Compound	Symmetry	System	Functional	Remark	Result	experimental value
Ca2HfTi3Ir4	C222, orthorhombic	-	MACE-MPA-0 (machine-learned potential)	without LO-TO splitting	highest Γ-point phonon frequency 269 cm^-1	-
D022 niobium trialuminide	-	-1% biaxial strain in the (110) plane	LDA	-	DOS within ~0.2 eV of EF 0.156 states/eV per atom; Fermi velocity averaged over the Fermi surface 2.951 10⁵ m/s; E_strained − E_unstrained 3.595 meV atom⁻¹; average in-plane stress (tensile positive) -3.702 GPa	-
pyrite platinum pernitride	-	+1% uniaxial strain along [001]	r²SCAN	-	calculated band gap 1.57 eV	-
HfAlNbN3	P-3m1, trigonal	P-3m1 order with 33% unlike pairs	HSE12s	doubtful: it includes the strain energy of another functional's geometry	E − E(P3m1 ordering) 25.42 meV atom⁻¹	-
MgLa2O4	Cmce, orthorhombic	-	r²SCAN	-	volume per atom 13.7 Å^3/atom	-
La5Sn2O12	C2/m, monoclinic	-	PBEsol	-	heat of formation -2.85 eV per atom	-
Mg2Sc2Ti	I4/mmm, tetragonal	-	BLYP	doubtful: it includes the strain energy of another functional's geometry	heat of formation -0.02 eV per atom	-
Ba2Au3	R-3m, rhombohedral	-	OFR2	-	DOS within ~0.2 eV of EF 0.527 states/eV per atom	-
HfTi3MoC5	R3m, rhombohedral	-	PET-OMat-S (machine-learned potential)	-	VRH shear modulus G 176.6 GPa; Hill Young's modulus EH 433.0 GPa; second-order elastic constant C11 496.2 GPa; second-order elastic constant C12 141.4 GPa; second-order elastic constant C13 156.4 GPa; second-order elastic constant C33 470.9 GPa	-
LiGaS2 (lithium thiogallate)	I-42d, tetragonal	-	r²SCAN	-	electron band mass 0.38 m₀	-
Cu4Ge2Se3S3	Pmm2	Pmm2 order with 50% unlike pairs	HSE06	-	DOS within ~0.4 eV of EF 0.209 states/eV per atom	-
CaLaZn	I4mm, tetragonal	+1.6% uniaxial strain along [100]	r²SCAN	-	cell length c 13.61 Å; theoretical density 4.374 g/cm^3; mean nearest-neighbour (NN) spacing 3.180 Å; distance from zinc to the closest atom in its first coordination shell 3.178 Å; longest Zn bond length in the first coordination shell 3.185 Å; mean lateral strain ε_lat -0.384 %	-
WAu3Ni	C2/c, monoclinic	-	r²SCAN	-	volume per atom 15.7 Å^3/atom	-
Hf3SSeTe4	P3m1, trigonal	-	rev-vdW-DF2	-	volume per atom 27.7 Å^3/atom	-
Ru4Si3Ge	R3, rhombohedral	+1.2% uniaxial strain along [1-100]	r²SCANh	-	calculated minimum direct energy gap 0.752 eV	-
C6H8O2	C2/c, monoclinic	-	rVV10	doubtful: two programs disagree under rVV10	volume per atom 8.8 Å^3/atom	volume = 9.31 Å³/atom (150 K, diffraction)
In3BP4	Amm2	-	MACE-MPA-0 (machine-learned potential)	-	VRH shear modulus G 26.46 GPa; Hill Young's modulus EH 70.35 GPa; polycrystalline Poisson's ratio ν (Hill average) 0.330; theoretical Vickers hardness (Hv, empirical model) 3.995 GPa; polycrystalline longitudinal elastic wave velocity vl 4.856 km s⁻¹; vt (polycrystal) 2.448 km s⁻¹	-
Sr4Ni3PdIn4	Pm, monoclinic	-2% biaxial strain in the (010) plane	PBEsol	-	volume per atom 22.5 Å^3/atom	-
Sc2MoO6	I-42m, tetragonal	-	r²SCAN	-	VRH shear modulus G 57.22 GPa; Hill Young's modulus EH 153.2 GPa; second-order elastic constant C11 199.3 GPa; second-order elastic constant C12 152.0 GPa; second-order elastic constant C13 115.2 GPa	-
HfNb2MoC4	C2/m, monoclinic	+0.75% uniaxial strain along [001]	LAK	-	DOS within ~0.2 eV of EF 0.400 states/eV per atom	-
TaVNi6	Pmm2, orthorhombic	+2.4% biaxial strain in the (010) plane	PET-OMat-S (machine-learned potential)	-	volume per atom 12.1 Å^3/atom	-
CaAu4As2	R-3m, rhombohedral	-	r²SCAN	-	heat of formation -0.32 eV per atom	-
Nb2SnTe6	C2/m	-	HSE06	-	calculated band gap 0.00 eV	-
Ba2LaNbO6	C2/m	+4.5% shear strain between [010] and [100]	SCAN+rVV10	-	calculated minimum direct energy gap 3.716 eV	-